DFT results

HfTaGe (space group I4/mmm), Zr substituting for Hf, 25% Zr by r²SCAN => lattice constant a 3.857 Å, lattice constant c 14.78 Å, mean distance from the doped site to its 5 nearest neighbours 2.794 Å, change in volume per atom 0.614 %
LiBiF4 (space group I41/a), S substituting for F, 1 in 16 by HSE => lattice constant a 5.395 Å, lattice constant c 11.41 Å, mean distance from the doped site to its nearest neighbour 2.510 Å, change in volume per atom 5.555 %
Sn3TiSSe7 (space group Pm), tellurium substituting for selenium (Te_Se) (site 3 of 7), 1 in 14 by r2SCAN+D3(BJ) => lattice constant a 6.570 Å, lattice constant b 3.759 Å, lattice constant c 12.36 Å, mean distance from the doped site to its 3 nearest neighbours 2.879 Å, change in volume per atom 1.828 %
Sn4ZnCu3Sr2 (space group C222), bismuth substituting for tin (Bi_Sn) (site 1 of 3), 1 in 12 by r²SCAN => lattice constant a 6.390 Å, lattice constant b 6.407 Å, lattice constant c 11.10 Å, mean distance from the doped site to its 4 nearest neighbours 2.796 Å, change in volume per atom 1.229 %
praseodymium oxysulphide (Pr2O2S) (space group P-3m1) by GGA-PBEsol => lattice constant a 3.882 Å, lattice constant c 6.678 Å, density 6.591 g/cm³, mean distance to the nearest neighbour 2.440 Å, shortest distance between two atoms 2.322 Å; vs measured: a = 3.973 Å (powder XRD), density 6.16 g/cm³ (hexagonal)
β-molybdenum digermanide (space group I4/mmm), nickel substituting for germanium (Ni_Ge), 1 in 18 by r²SCAN => lattice constant a 3.299 Å, lattice constant c 8.234 Å, mean distance from the doped site to its 10 nearest neighbours 2.662 Å, change in volume per atom -0.712 %
AlGa5InSb7 (space group Cm) by r²SCAN => lattice constant a 31.32 Å, lattice constant b 4.385 Å, lattice constant c 6.195 Å
NiAuAgIn2 (space group P3m1) by r²SCAN => lattice constant a 4.467 Å, lattice constant c 5.509 Å, density 10.35 g/cm³, mean distance to the nearest neighbour 2.682 Å, mean distance from Ni to its 11 nearest neighbours 2.815 Å